crystal, space group, case, method, remark, highest zone-center phonon [cm-1], experiment
MgSiSb2, Pna2_1, -, GGA-PBEsol, without LO-TO splitting, 346, -
AlGa2Sb3, Imm2, uniaxial strain ε = +1% along [100], GGA-PBE, without LO-TO splitting, 301, -
ordered In0.5Al0.5N, P3m1, "biaxial ε∥ = -1%, (0001) plane", LDA, without LO-TO splitting, 731, -
ThLi2N2, P-3, at 6 GPa, r²SCAN, without LO-TO splitting, 602, -
NbAl2NaO6, P4mm, -, SevenNet-l3i5 (machine-learned potential), without LO-TO splitting, 880, -
Co3SrO4, Pm-3m, -, PET-OMat-S (machine-learned potential), without LO-TO splitting, 577, -
CuPt-ordered Ga0.5Al0.5As, R3m, at 0.5 GPa, r²SCAN, without LO-TO splitting, 367, -
ordered Hf0.25Zr0.25Ti0.5Si2, C222, -, PET-OMat-S (machine-learned potential), without LO-TO splitting, 396, -
TiMoNi2Si2, Pmc21, -, SevenNet-0 (machine-learned potential), without LO-TO splitting, 372, -
RuSi2, Fm-3m, -, PET-OMat-S (machine-learned potential), without LO-TO splitting, 290, -
ordered LiTa0.5Nb0.5O3, R-3, uniaxial strain ε = -3.6% along [0001], GGA-PBEsol, without LO-TO splitting, 906, -
hcp Au, P63/mmc, "+1% biaxial strain in the (11-20) plane, other dimensions held", GGA-PBE, without LO-TO splitting, 122, -
AgInO, C2/c, -, SevenNet-0 (machine-learned potential), without LO-TO splitting, 422, -
CdI2-type SnSe2, -, "biaxial ε∥ = -1.5%, (0001) plane", PBE+D3(BJ), without LO-TO splitting, 249, -
SnPN3, Amm2, -, PET-OMAD-S (machine-learned potential), without LO-TO splitting, 1069, -
zinc blende Si0.5Ge0.5, -, "biaxial ε∥ = -1.5%, (001) plane", PET-OMAD-S (machine-learned potential), without LO-TO splitting, 414, "Si0.5Ge0.5 (diamond-type random alloy, Fd-3m): highest zone-centre phonon 490 cm⁻¹ (film, 300 K, Raman scattering)"
Sb2SeTe2, -, "isolated sheet, +2.4% in-plane biaxial strain", PET-MAD-S 1.6 (machine-learned potential), without LO-TO splitting, 188, -
Al5GaN6, P31m, -4.5% uniaxial strain along [0001], GGA-PBEsol, without LO-TO splitting, 743, -
GaAlSb2, P3m1, -, PET-OMAD-S (machine-learned potential), without LO-TO splitting, 309, -
MnCdZn2O4, P3m1, -, PET-OMat-S (machine-learned potential), without LO-TO splitting, 535, -
ordered Sr0.5Ca0.5SnO3, P4/mmm, -, SevenNet-l3i5+D3(BJ) (machine-learned potential), without LO-TO splitting, 787, -
cubic diamond (C), -, uniaxial strain ε = +4.5% along [001], GGA-PBEsol, without LO-TO splitting, 1267, "unstrained C (diamond, Fd-3m): highest zone-centre phonon 1332 cm⁻¹ (single crystal, Raman)"
Ag3Ni, Pm-3m, -, GGA-PBE, without LO-TO splitting, 183, -
Ca, P6_3/mmc, -, CHGNet 0.3.0 (machine-learned potential), without LO-TO splitting, 129, -
ZnBeSeTe, R3m, -, GGA-PBEsol, without LO-TO splitting, 467, -
γ-InSe, R3m, -, PET-OMAD-S+D3(BJ) (machine-learned potential), without LO-TO splitting, 228, "highest zone-centre phonon 225 cm⁻¹ (γ (3R), single crystal, A1 nonpolar mode, Raman scattering)"
SnPb, F-43m, -, MS2, without LO-TO splitting, 148, -
TiOSe, F-43m, -, MACE-MPA-0 (machine-learned potential), without LO-TO splitting, 284, -
PbCdSe2, P3m1, -, PET-MAD-S 1.6 (machine-learned potential), without LO-TO splitting, 173, -
Ta2SrLi2Se7, I4/mmm, -, PET-MAD-S 1.6 (machine-learned potential), without LO-TO splitting, 362, -
ordered In0.2Sc0.6Al0.2N, Cm, -, PET-OMAD-S (machine-learned potential), without LO-TO splitting, 645, -
PdAg4, Ccce, -, MACE-MPA-0 (machine-learned potential), without LO-TO splitting, 176, -